DFT results

Ga6Se5S [P3m1] was studied in evGW@r2SCAN, where its calculated bandgap energy equals 2.36 eV.
Within r2SCAN, Cs3Ag2I [P4/mmm] is found to have a calculated bandgap energy of 0.52 eV.
SrZnCdF6 [P312] ((0001) plane strained biaxially by +2%, remaining dimensions unchanged) was studied in HSE06, where its calculated bandgap energy equals 6.38 eV.
Rb2PdO2 [Immm] was studied in DD-PBE0, where its calculated bandgap energy equals 3.59 eV.
Within PBEsol, zinc-blende BeSe (under 20 GPa pressure) is found to have a calculated bandgap energy of 1.99 eV. As measured, BeSe (F-43m) at ambient pressure has a band gap of 4.0 eV.
Within HISS, ordered La2Al2Se0.5S0.5 [C2/m] is found to have a calculated bandgap energy of 0.00 eV.
Within RS-DDH, In2Al3As3P2 [R3m] (-1% biaxial strain in the (0001) plane) is found to have a calculated bandgap energy of 2.05 eV.
Within HSE06, Ga2Se3 [Pnma] is found to have a calculated bandgap energy of 2.07 eV. Experiment gives Ga2Se3 (phase not stated) a band gap of 1.9 eV.
ZrO2 [C2/m] (same cell size and shape as SnO2) was studied in PBEsol, where its calculated bandgap energy equals 4.02 eV. Experimentally, unstrained ZrO2 (P21/c) has a band gap of 5.3 eV.
Within HSE03, Ti2MoAlC2 [P3m1] is found to have a calculated bandgap energy of 0.00 eV.
InMoO4F [C2/m] (+3% uniaxial strain along [001]) was studied in DD-r2SCANH, where its calculated bandgap energy equals 7.37 eV.
Within r2SCAN+D3(BJ), YAt3 [Cmcm] is found to have a calculated bandgap energy of 1.62 eV.